First-principles data

Formula	Space group	Case	Theory	Computed smallest direct gap [eV]	experimental value
GaBP2	P-4m2	-	PBE0@PBE	1.685	-
Ca2MgWO6	Fm-3m	-	r2SCAN meta-GGA	3.259	-
NaN3	R-3m	at 7.5 GPa	PBE0@PBE	6.318	-
trigonal Sc<sub>2</sub>AlN<sub>3</sub>	P-3m1, no. 164	+3% biaxial strain in the (10-10) plane	DFT-LDA	1.614	-
B3 BeS	-	+1.5% uniaxial strain along [111]	GW (G0W0 from PBE)	7.027	-
tetragonal Na<sub>2</sub>PtH<sub>4</sub>	I4/mmm, no. 139	-1% biaxial strain in the (001) plane	HSE06 hybrid DFT	3.174	-
zinc-blende CdTe	F-43m, no. 216	+1.5% biaxial strain in the (001) plane	PW91	0.594	unstrained CdTe (F-43m): band gap = 1.44 eV (298 K)
delafossite CuInO2	R-3m	-	WC	0.692	-
rock-salt CaSe	Fm-3m	+1% biaxial strain in the (001) plane	HSE06@PBE	4.115	unstrained CaSe (NaCl type, Fm-3m): smallest direct gap = 4.9 eV (single crystal, 2 K, direct gap at X point)
trigonal SrMg<sub>2</sub>As<sub>2</sub>	P-3m1, no. 164	-	DFT-LDA	1.609	-
hexagonal Li<sub>3</sub>As	P6<sub>3</sub>/mmc, no. 194	+1% uniaxial strain along [0001]	RPBE	1.522	-
rock-salt PbTe	Fm-3m, no. 225	-	GW (G0W0 from PBE)	1.059	smallest direct gap = 0.32 eV (rocksalt, 300 K)
trigonal Al<sub>2</sub>GaN<sub>3</sub>	P-3m1, no. 164	-	DFT (PBE)	3.715	Al2GaN3 (alloy, P63mc): band gap = 4.87 eV (film, optical transmittance and reflectance)
rhombohedral RbYS<sub>2</sub>	R-3m, no. 166	-	HSE06@PBE	4.057	-
B6P	R-3m	+2.4% biaxial strain in the (0001) plane, other dimensions held	HSE06@PBE	3.396	-
zinc-blende AlAs	F-43m, no. 216	at 4 GPa	DFT (PBEsol)	2.288	AlAs (F-43m) at ambient pressure: smallest direct gap = 3.0 eV (298 K)
rock-salt ZnO	-	-	GW (G0W0 from PBE)	3.422	ZnO (P63mc): band gap = 3.44 eV (0 K)
cristobalite-type BAsO<sub>4</sub>	I-4, no. 82	-	MS2	5.401	-
zinc-blende BAs	-	+2.25% biaxial strain in the (001) plane, other dimensions held	HSE06 hybrid DFT	3.877	unstrained BAs (F-43m): smallest direct gap = 4.12 eV (298 K, ellipsometry)
cubic ZnSe	-	at 2 GPa	DFT (PBEsol)	1.354	ZnSe (cubic, F-43m) at ambient pressure: band gap = 2.67 eV (300 K)
tetragonal GeSiC<sub>2</sub>	P-4m2, no. 115	-	revPBE	1.959	-
tetragonal ScInN<sub>2</sub>	P4/mmm, no. 123	+3.6% shear strain between [001] and [110]	GW (G0W0 from PBE)	1.360	-
zinc-blende ZnS	F-43m, no. 216	-3% biaxial strain in the (001) plane, other dimensions held	HSE06 hybrid DFT	3.746	unstrained ZnS (F-43m): band gap = 3.7 eV (295 K, optical transmission)
rock-salt CaS	-	-2% uniaxial strain along [001]	r²SCAN+rVV10	3.540	unstrained CaS (Fm-3m): smallest direct gap = 5.3 eV
InAlO3	R3m	-1% biaxial strain in the (0001) plane	DFT (PBEsol)	2.575	-
double perovskite Ba2MgWO6	Fm-3m	-	PBE0@PBE	5.433	-
tetragonal ScAlN<sub>2</sub>	P-4m2, no. 115	-0.8% biaxial strain in the (001) plane	PBE0	5.030	-
CuAu-ordered GaAlN<sub>2</sub>	P-4m2, no. 115	-	DFT (PBE)	2.915	-
rhombohedral WSeTe	R3m, no. 160	-	HSE06@PBE	1.926	-
wolframite-type InTaO<sub>4</sub>	-	-	HSEsol	5.403	-
cubic TiPtSn	F-43m, no. 216	on the lattice of TiPtGe	DFT-LDA	1.787	-
rock-salt KF	-	-	PBE0@PBE	9.248	band gap = 10.8 eV